Simulation summary

β-brass (CuZn) was studied in PET-OMat-S (machine-learned potential), where its isotropic shear modulus μ (Hill approximation) equals 33.03 GPa, its E_Hill equals 90.42 GPa, its C11 equals 122.7 GPa, its C12 equals 110.7 GPa, its C44 equals 83.53 GPa and its Poisson's ratio from the Hill-averaged bulk and shear moduli equals 0.369. When it is measured, the shear modulus is 36.9 GPa (298 K, Hill average of single-crystal elastic constants, ultrasonic), the C11 is 127.9 GPa (beta-brass, single crystal, 298 K, ultrasonic pulsing), the C12 is 109.7 GPa (298 K, adiabatic), the C44 is 82 GPa (B2, single crystal, 298 K) and the Poisson's ratio is 0.356 (298 K, adiabatic, Hill average of single-crystal elastic constants, ultrasonic). When CuZn (bcc) is measured, the Young's modulus is 98.067 GPa (polycrystal). Within PBEsol, ordered Hf0.5Ti0.5O2 in P-421m (biaxially strained by +1.2% in the (001) plane) is found to have a calculated direct gap Eg,dir of 2.504 eV. Within PBEsol, Ti2SrBaO6 in Pmm2 (+1.5% strain applied along the [100] axis) is found to have a largest Ba–ligand distance in the first coordination shell of 2.863 angstrom and a strain averaged over the two transverse directions of -0.464 %. Ti2MgO4 spinel in Fd-3m (biaxially strained by -1% in the (001) plane) was studied in PBEsol, where its magnetic moment equals 0.04 μB per atom. LuFeGe in Pnma was studied in PBE, where its volume per atom equals 17.1 Å^3/atom. Within r2SCAN, Ga2MnLa in P4/mmm (+2.4% biaxial strain in (001), no Poisson relaxation) is found to have a calculated E_gap of 0.00 eV. SnO2 in C2221 was studied in LDA (remark: without LO-TO splitting), where its highest-frequency Γ mode without LO–TO splitting equals 934 cm⁻¹. Measurements on SnO2 (rutile, P42/mnm) find a highest zone-centre phonon of 782 cm⁻¹ (single crystal, B2g). GeO2 in C2/c was studied in PET-OMAD-S (machine-learned potential), where its volume per atom equals 15.9 Å^3/atom. Experimentally, GeO2 (P42/mnm) has a volume of 9.22 Å³/atom (diffraction). Ag2ZrWO6 in R-3 was studied in PBEsol, where its E_f equals -1.91 eV atom⁻¹. SiC in P63/mmc was studied in r2SCAN, where its volume per atom equals 8.3 Å^3/atom. When SiC (R3m) is measured, the volume is 10.35 Å³/atom (diffraction). Within r2SCAN, NiRhRu in P3m1 (remark: doubtful) is found to have a magnetic moment of 0.31 μB per atom. cubic perovskite RuCaO3 was studied in HSE06, where its magnetic moment equals 0.40 μB per atom. WMn3P2As2 in Pm (biaxially strained by +2.4% in the (001) plane) was studied in PBEsol, where its a-axis lattice constant equals 5.645 angstrom, its b equals 3.314 angstrom, its length of lattice vector c equals 5.890 angstrom, its ρ equals 8.445 g/cc, its mean distance to the closest neighbouring atom equals 2.352 angstrom and its distance from arsenic to the closest atom in its first coordination shell equals 2.339 angstrom. Within GW (G0W0@PBE), HT-CoLiO2 (+1% strain applied along the [0001] axis) is found to have a calculated E_gap of 1.88 eV. Within MACE-MPA-0 (machine-learned potential), InCoMn in F-43m is found to have a lowest optical-branch frequency at the BZ center (negative for an imaginary mode) of 117.1 cm⁻¹. TiGeSiO6 in P2 was studied in r2SCAN (remark: doubtful), where its electron effective mass m* equals 3.22 m_e. Within PBE, Hf3Si3N8 in Pm is found to have a ⟨dNN⟩ (Hf site, 4-fold coordination) of 2.034 angstrom. Within PBE, a 2D slab of ZrHfSe2Te2 (+2% uniaxial strain along the shortest lattice vector) is found to have a work function Φ of 4.99 eV. Within PBEsol, K2AgInBr6 in Fm-3m is found to have a volume per atom of 31.7 Å^3/atom. ordered Ga0.5Al0.5N in P3m1 (+1.2% strain applied along the [1-100] axis) was studied in HSE06@PBE, where its calculated E_gap equals 3.81 eV. Within GW (G0W0@PBE), cubic TiSrO3 (+1.5% strain applied along the [111] axis) is found to have a calculated E_gap of 3.34 eV. When unstrained TiSrO3 (perovskite, Pm-3m) is measured, the band gap is 3.3 eV. TiBiAl2O6 in R3 was studied in PBEsol, where its volume per atom equals 10.3 Å^3/atom. NbLiNa2O4 in P-6m2 was studied in r2SCAN (remark: doubtful), where its D(E) averaged from about 0.2 eV below to about 0.2 eV above EF equals 0.440 states/eV per atom. AlLaO3 in I4/mcm (-1.5% strain applied along the [001] axis) was studied in PET-MAD-S 1.6 (machine-learned potential), where its E_strained − E_unstrained equals 1.985 meV per atom and its uniaxial stress σ (positive in tension) equals -4.088 GPa. PbSi4C5 in P3m1 was studied in LDA (remark: doubtful: it includes the strain energy of another functional's geometry), where its E_f equals 0.27 eV atom⁻¹. PbSiCSn in Pmm2 (constrained to the GeSiCSn lattice) was studied in PBEsol, where its D(E) averaged from about 0.2 eV below to about 0.2 eV above EF equals 0.255 states/eV per atom and its average band velocity magnitude at EF equals 8.641 10⁵ m/s. Within PBEsol, AlGaIn2O6 in R3 is found to have a bulk modulus B0 of 179 GPa. Within HSE06@PBE, AlSr3As3 in Cmce (-3% strain applied along the [100] axis) is found to have a calculated direct gap Eg,dir of 1.650 eV. Within PET-MAD-S 1.6+D3(BJ) (machine-learned potential), AlGaO3 in R-3 (biaxially strained by +0.8% in the (0001) plane) is found to have an E_strained − E_unstrained of 1.876 meV per atom and a mean in-plane stress (negative in compression) of 4.132 GPa. Ta2O5 in I4/mmm was studied in HSE06@PBE, where its calculated E_gap equals 3.48 eV. As measured, Ta2O5 (phase not stated) has a band gap of 3.85 eV (crystalline). WHfN2 in P4/mmm was studied in PBEsol, where its volume per atom equals 10.7 Å^3/atom. A 2D slab of ordered InSe0.5S0.5 (+4% in-plane uniaxial strain perpendicular to the shortest lattice vector) was studied in PBEsol+D3, where its electron effective mass m* equals 0.19 m_e.